Simulation summary

Compound & Space group & System & Method & Remark & Result & lab value \\
\hline
Ti$_{5}$Si$_{3}$C & P6$_{3}$/mcm & - & DFT-r2SCAN & - & bulk modulus B$_{0}$ 161 GPa & - \\
hexagonal close-packed Lu(11$\bar{2}$0) slab & - & - & DFT-r2SCAN & - & work function φ 3.2 eV & Lu (P63/mmc): work function = 3.3 eV (experimental value quoted from Michaelson's 1977 compilation) \\
Ba$_{15}$MgSn$_{8}$O$_{32}$ & Cm & - & r2SCANh & - & calculated band gap with SOC 4.23 eV; D$_{calc}$ 6.47 g cm⁻³; energy above the lowest-energy combination of other phases 48 meV per atom & - \\
PbZr15O32 & P1 & - & PBE0 & - & D$_{calc}$ 6.12 g cm⁻³; energy above the lowest-energy combination of other phases 10 meV per atom & - \\
zinc-blende GaN & - & - & a search for hops corrected in HSE06 (with a learned potential, which alone relaxed some or all structures) & here with no correction for the supercell's size & HSE06-calculated migration energy E$_{m}$ of Cu_i along the easiest route 1.534 eV & - \\
NiIrSi & Pnma & - & DFT-r2SCAN & - & D$_{calc}$ 12.66 g cm⁻³; energy above the lowest-energy combination of other phases 48 meV per atom; density of states at the Fermi level 0.65 per eV per atom & - \\
Cs$_{8}$Hg$_{7}$TcH$_{8}$F$_{48}$ & Cm & - & DFT-r2SCAN & - & V/N 16 Å³/atom & - \\
HfAl$_{2}$Ge & I$\bar{4}$m2 & - & r2SCAN+rVV10 & - & calculated band gap 0.0 eV & - \\
Zn$_{5}$SeS$_{4}$ & I$\bar{4}$m2 & - & DFT-HSE06 & - & calculated minimum direct band gap 3.09 eV; calculated band gap with SOC 3.01 eV & - \\
BaGa$_{4}$O$_{7}$(001) slab & C2/c & - & DFT-r2SCAN & - & E$_{surf}$ 1.0 J/m2 & - \\
W$_{3}$Mo & Fm$\bar{3}$m & dilute Sn solute & DFT-r2SCAN & - & solution energy of Sn relative to its pure element 1.33 eV; solution energy of Sn at the solubility limit 1.33 eV; ΔV$_{rel}$(Sn) 3.6 Å^3 & - \\
YPt$_{2}$Si(211) slab & Pnma & - & DFT-r2SCAN & - & E$_{surf}$ 1.4 J/m2 & - \\
gamma-In2Se3 & P61 & - & DFT-HSE06 & - & calculated band gap 2.0 eV & band gap = 1.81 eV (γ) \\
WSi15C16 & I-43m & - & DFT-r2SCAN & - & magnetic moment 0.0 μB/atom & - \\
BiGeTe$_{3}$ & P$\bar{3}$1m & - & G₀W₀@r2SCAN (with r2SCAN's spin-orbit coupling added) & - & calculated direct bandgap E$_{g}$,dir (G0W0 with SOC) 0.36 eV; lowest direct bandgap relative to the fundamental bandgap (one-shot GW with spin-orbit interaction) 0.00 eV & - \\
Zn2Ge2SbP3 & C2 & - & DFT-HSE06 & - & calculated band gap 1.4 eV & - \\
Hf$_{15}$AgSi$_{16}$ & Cm & - & DFT-r2SCAN & - & shear elastic modulus 87 GPa; E 219 GPa & - \\
AgPt$_{2}$Se$_{3}$ & P$\bar{3}$m1 & - & DFT-HSE06 & - & calculated band gap 0.6 eV & - \\
BaRhAs & P213 & - & r2SCAN+rVV10 & - & magnetic moment 0.0 μB/atom & - \\
LiAlF$_{4}$ & P2$_{1}$/c & - & r2SCAN+rVV10 & - & magnetic moment 0.0 μB/atom & - \\
Y4Al4O11 & P1 & Ca on Y's site & r2SCAN, against HSE06's band edges & - & acceptor level position above E$_{v}$ 0.62 eV; distance of the deepest charge transition level from the closer band edge 0.62 eV & - \\
CdZn4S5 & I-4 & - & DFT-HSE06 & - & calculated minimum direct band gap 3.04 eV; calculated band gap with SOC 3.01 eV & CdZn4S5 (alloy, F-43m): band gap = 3.25 eV (film, 190 nm, optical absorption) \\
B19 WIr & - & - & DFT-PBEsol & - & weighted surface energy of the Wulff shape 3.25 J/m2; fraction of the Wulff shape covered by the predominant {hkl} family 23 %; Wulff shape flatness 1.06; Wulff shape elongation 1.02; sphericity of the Wulff shape 0.94; ΔE$_{f}$ (5 nm particle) 0.064 eV per atom & - \\
BaYCuS$_{3}$ & Cmcm & - & r2SCAN+rVV10 & - & Wulff shape elongation 1.1; Wulff shape flatness 1.045; fraction of the Wulff shape covered by the predominant {hkl} family 49 %; weighted surface energy of the Wulff shape 0.71 J/m2; ΔE$_{f}$ (5 nm particle) -1.876 eV per atom; sphericity of the Wulff shape 0.89 & - \\
FeCo$_{2}$Al$_{8}$ & Immm & - & DFT-r2SCAN & - & site magnetic moment (max.) 1.73 Bohr magnetons; spontaneous magnetization 0.00 T; absolute value of the spin polarization at E$_{F}$ 0.00 %; lowest energy among non-FM spin configurations, referenced to FM -69 meV per magnetic atom & - \\
Gd6WO12 & R-3 & - & DFT-HSE06 & - & calculated minimum direct band gap 4.41 eV; calculated band gap with SOC 4.22 eV & - \\
LaIr$_{3}$Ge$_{2}$ & P6/mmm & - & DFT-r2SCAN & - & rms group velocity of electrons at the Fermi energy 7.97 10⁵ m/s; ħω_p,a 2.92 eV; ω$_{p}$ (E ∥ b) 2.92 eV; plasma energy along the c direction 7.47 eV & - \\
Na$_{2}$PdF$_{5}$ & P2$_{1}$/c & - & a search for surface states (r2SCAN+rVV10) & may differ on a face or cut of like energy & calculated portion of the bandgap spanned by surface states 0.08 eV; calculated energy by which filled surface states extend into the bandgap 0.06 eV; calculated intrusion of empty surface bands into the bulk gap 0.02 eV & - \\
BaZn(CN2)2 & Pbca & - & DFT-r2SCAN & - & ΔE$_{f}$ -0.6 eV per atom & - \\
GaCrO3 & C2/c & - & r2SCAN+U (on a learned potential's structures, which DFT didn't relax again where its forces were small, with any size correction from that potential's own relaxations) & here with no correction for the supercell's size & 3D O vacancy migration barrier 1.68 eV & - \\
ThFeAsN & P4/nmm & - & DFT-r2SCAN & - & V/N 18 Å³/atom & - \\
MgInGaO$_{4}$ & R3m & - & DFT-r2SCAN & - & ε$_{elec}$ from r2SCAN 3.67 & - \\